PW91 gives HfVN2F2 [Pm] a magnetization M of 0.17 μB per atom.
rigid-ion Morse (force field) gives ordered Mg0.5Zn0.5O [P4mm] (-1.5% strain applied along the [001] axis) a V/N of 9.2 Å³/atom.
TPSS gives SnSi5 [P3m1] (remark: doubtful: the gap is so narrow that the bands may be crossed or inverted) a calculated Eg (direct) of 0.494 eV.
DFT (LDA) predicts that GaAlSb2 [P3m1] (+1.5% uniaxial strain along [1-100]) has an a of 4.338 Å, a unit cell dimension c of 7.066 Å, a ρ_calc of 4.954 g/cm3, a mean nearest-neighbor separation of 2.638 Å, a shortest Al–neighbor distance in the first coordination shell of 2.644 Å and a longest Al–X distance (X = first-shell neighbor) of 2.666 Å.
BLYP gives half-Heusler yttrium palladium bismuthide a Hill shear modulus of 31.39 GPa, a Young's modulus (Voigt–Reuss–Hill average) of 82.15 GPa, an elastic stiffness c11 of 107.9 GPa, an elastic stiffness c12 of 53.34 GPa, an elastic stiffness c44 of 34.46 GPa and a VRH Poisson's ratio of 0.309.
DFT-r2SCAN gives a sheet of VSnS4 (in-plane εxx = εyy = -1%) a magnetization M of 0.16 μB per atom.
PET-OMAD-S+D3(BJ) (machine-learned potential) gives Ba4ZrTiSn2O12 [I4/mmm] (-1% biaxial strain in the (100) plane) an E(ε) − E(0) of 2.852 meV/atom and an average in-plane stress (tensile positive) of -3.444 GPa.
DFT-PBE gives Ge (germanium) a ρ_calc of 5.048 g/cm3, a mean nearest-neighbor separation of 2.494 Å, an a of 5.760 Å and a mean bond length between the Ge site and its 4 nearest neighbours of 2.494 Å. In the lab, it shows a density of 5.36 g/cm³ (diamond cubic) and a = 5.66 Å.
PET-OMAD-S (machine-learned potential) predicts that ordered In0.75Ga0.25P [P-43m] has a V/N of 24.0 Å³/atom.
LAK gives MnP-type palladium monosilicide [Pnma] (remark: doubtful: it includes the strain energy of another functional's geometry) an E_f of -0.29 eV/atom. Experiment gives it a formation enthalpy of -54 kJ/mol.
DFT-PBEsol predicts that Pb4ZrO6 [R-3c] has an E_f of -1.60 eV/atom.
DFT-PBEsol gives GeSi2O6 [C2] (-3% uniaxial strain along [100], other dimensions held) (remark: doubtful) a mh* (harmonic average over directions) of 3.640 m0.
PBE+D3(BJ) gives AlBNP [P-6m2] (-4.5% strain applied along the [11-20] axis) an E(ε) − E(0) of 36.39 meV/atom and a stress along the uniaxial loading direction (positive for tension) of -18.67 GPa.
DFT-PBE predicts that VTaO4 [R-3m] has an a of 3.552 Å, a unit cell dimension c of 16.44 Å, a ρ_calc of 8.204 g/cm3 and a mean nearest-neighbor separation of 2.079 Å.
rVV10 predicts that CuSb2GaS5 [P3m1] has an E_f of -0.36 eV/atom.
DFT (LDA) predicts that Fe3C [Pnma] (+1.5% biaxial strain in the (100) plane, other dimensions held) has a magnetization M of 1.39 μB per atom. Experimentally, unstrained Fe3C (cementite, Pnma) has a saturation moment per atom of 1.2 μB (291 K, average per Fe atom at 18 C).
DFT-PBEsol gives Bi2RuFeO6 [R3] a highest spin moment of any atom of 3.599 Bohr magnetons.
DFT-PBE gives a sheet of Mo2SeS3 (-0.8% uniaxial strain along a shortest lattice vector) a mh* (harmonic average over directions) of 0.592 m0.
DFT-PBEsol predicts that ordered Zr0.5Ti0.5N [R-3m] has an a of 3.105 Å, a unit cell dimension c of 15.16 Å, a ρ_calc of 6.576 g/cm3 and a mean nearest-neighbor separation of 2.169 Å.
DFT (LDA) predicts that wurtzite CdS [P63mc] (remark: without LO-TO splitting) has a top zone-centre optical mode of 302 cm-1. In experiments on CdS (F-43m), the highest zone-centre phonon is 246 cm⁻¹ (film, 4.1 nm, 100 K, in situ resonant Raman).
MACE-MPA-0 (machine-learned potential) predicts that CoAuZn3 [P3m1] has an E_f of -0.02 eV/atom.
DFT-PBEsol predicts that In2GaAlO6 [Cm] (biaxial ε∥ = -1%, (001) plane) has a me* of 0.22 m0.
EAM (force field) gives h-TiAl2 (biaxial ε∥ = -1.2%, (001) plane) a V/N of 16.4 Å³/atom. As measured, unstrained TiAl2 (Cmmm) has a volume of 16.09 Å³/atom (diffraction).
DFT-r2SCAN gives Mg2SnSiN4 [C2] a me* of 0.28 m0.
DFT-PBEsol predicts that ordered Si1.5Ge1.5N4 [Pm] (biaxial ε∥ = +1.5%, (010) plane) has a longest Si–X distance (X = first-shell neighbor) of 1.783 Å and a perpendicular strain ε⊥ along the (010) normal of -0.641 %.
MACE-MPA-0 (machine-learned potential) gives VSe (vanadium monoselenide) [P63/mmc] (remark: not the ground state) an E_f of -0.49 eV/atom.
DFT-PBE predicts that PrN (praseodymium nitride) [Fm-3m] has a magnetization M of 0.95 μB per atom.
PET-OMat-S (machine-learned potential) gives ordered InP0.875Sb0.125 [Cm] a lowest Γ-point phonon frequency excluding acoustic modes (imaginary reported as negative) of 32.37 cm-1.
DFT (LDA) predicts that WP [I41md] has a calculated energy band gap of 0.00 eV. In experiments on WP (Pnma), the band gap is 0 eV (a metal, no gap).
DFT-r2SCAN gives Bi (bismuth) [I41/amd] a lowest Γ-point phonon frequency excluding acoustic modes (imaginary reported as negative) of 45.20 cm-1.
DFT-PBEsol predicts that TlPbI2Br [Pmmm] has an E_f of -0.74 eV/atom.
DFT-r2SCAN predicts that anatase TiO2 [I41/amd] has a V/N of 11.4 Å³/atom. Measurements on it find a volume of 11.36 Å³/atom (diffraction).